Computed values

Calculations on monoclinic TaW<sub>3</sub>S<sub>7</sub>Te in Cm, no. 8 with r2SCAN+D3(BJ) yield an E<sub>form</sub> of -0.92 eV atom⁻¹.
With PBE+U, we obtain for trigonal LaBCrO<sub>5</sub> in P3<sub>1</sub>, no. 144 an E<sub>form</sub> of -2.91 eV atom⁻¹.
With PBE+D3(BJ), we obtain for ZrSnAs₂I₂ in P2/m an E<sub>form</sub> of -0.44 eV atom⁻¹.
With SevenNet-0 (machine-learned potential), we obtain for orthorhombic SnPdS<sub>2</sub> in Imma, no. 74 an E<sub>form</sub> of -0.40 eV atom⁻¹.
With DFT-PBEsol, we obtain for tetragonal HfTiO<sub>4</sub> in I-4m2, no. 119 an E<sub>form</sub> of -3.38 eV atom⁻¹. When HfTiO4 (orthorhombic alpha-PbO2 type, disordered, Pbcn) is measured, the formation enthalpy is -2034 kJ/mol, or -3.513 eV/atom (powder, 298 K, oxide-melt solution calorimetry with tabulated oxide enthalpies).
Calculations on trigonal TaSiC<sub>2</sub> in P3m1, no. 156 with DFT-PBE yield an E<sub>form</sub> of -0.06 eV atom⁻¹.
With DFT-r2SCAN, we obtain for orthorhombic GeSi<sub>2</sub>O<sub>6</sub> in C222, no. 21 (remark: doubtful: it includes the strain energy of another functional's geometry) an E<sub>form</sub> of -2.58 eV atom⁻¹.
Calculations on trigonal HfNbWC<sub>3</sub> in P3m1, no. 156 with DFT-PBEsol yield an E<sub>form</sub> of -0.53 eV atom⁻¹.
With r2SCAN+rVV10, we obtain for SnMoS4 in P2/m (remark: doubtful: it includes the strain energy of another functional's geometry) an E<sub>form</sub> of -0.56 eV atom⁻¹.
With DFT-PBEsol, we obtain for monoclinic Mg<sub>2</sub>SSe in Cm, no. 8 an E<sub>form</sub> of -1.31 eV atom⁻¹.
Calculations on Lu2V17C3 in R-3m with DFT-PBE yield an E<sub>form</sub> of -0.10 eV atom⁻¹.
With r2SCAN+rVV10, we obtain for cubic AlLaO<sub>3</sub> an E<sub>form</sub> of -3.76 eV atom⁻¹. Experiment gives La2Al2O6 (R-3c) a formation enthalpy of -3588 kJ/mol (298 K).